First-principles data

compound & symmetry & system & method & remark & ionization potential [eV] & experiment \\
\hline
AlInPAs & R3m & (11-20) slab, 10.3 Å thin film & PBE+D3(BJ) & - & 5.18 & - \\
rock-salt baria & Fm-3m & (001) slab, 14.0 Å thin film & DFT-PBE & - & 3.10 & BaO (Fm-3m): ionisation energy 5 eV (photoemission threshold) \\
Zr3SnS8 & P-3m1 & sheet, 3 layers & r2SCAN+rVV10 & - & 6.86 & - \\
Zn4MgSSe4 & R3m & (11-20) slab, 8.0 Å thin film & DFT-r2SCAN & - & 6.12 & - \\
PtSnSSe3 & Pm & 2D sheet, layer number N = 1 & DFT-PBEsol & doubtful & 5.32 & - \\
Al2AsSb & R3m & (11-20) surface, 14.6 Å film & DFT-PBEsol & - & 4.93 & - \\
zinc-blende cadmium(II) telluride & - & (110) slab, 9.2 Å thin film & revPBE+D3 & - & 5.17 & ionisation energy 5.8 eV ((110) face) \\
Zn4MgO5 & C2/m & (100) slab, 13.0 Å thin film & DFT-r2SCAN & - & 4.85 & - \\
MgSn3O4 & - & sheet & DFT (LDA) & doubtful & 5.58 & - \\
diamond (carbon) & - & (111) slab, H-passivated thin film, t = 10.3 Å & PBE0@PBE & - & 4.50 & - \\
CaFCl & P63/mmc & (11-20) surface, 7.9 Å film & DFT-r2SCAN & - & 7.35 & - \\
chalcopyrite CuInSe2 & I-42d & (110) surface, 6.1 Å film & DFT-HSE06 & - & 5.83 & CuInSe2 (I-42d): ionisation energy 5.65 eV (single crystal, (011) face, photoelectron spectroscopy) \\
Janus SnSSe & P3m1 & 2D sheet, 3L & PBE+D3(BJ) & doubtful & 6.36 & - \\
BiSI (bismuth thioiodide) & Pnma & (010) slab, 8.3 Å thin film & DFT-r2SCAN & - & 6.23 & BiSI (Pnma): ionisation energy 6.1 eV (approximate, BiOI contamination on sample surface) \\
SrI2 (strontium diiodide) & Pnma & (001) slab, 17.0 Å thin film & PBE0@PBE & - & 7.03 & - \\
TiHfSi2C4 & P3m1 & (11-20) slab, 8.1 Å thin film & DFT-PBE & - & 4.02 & - \\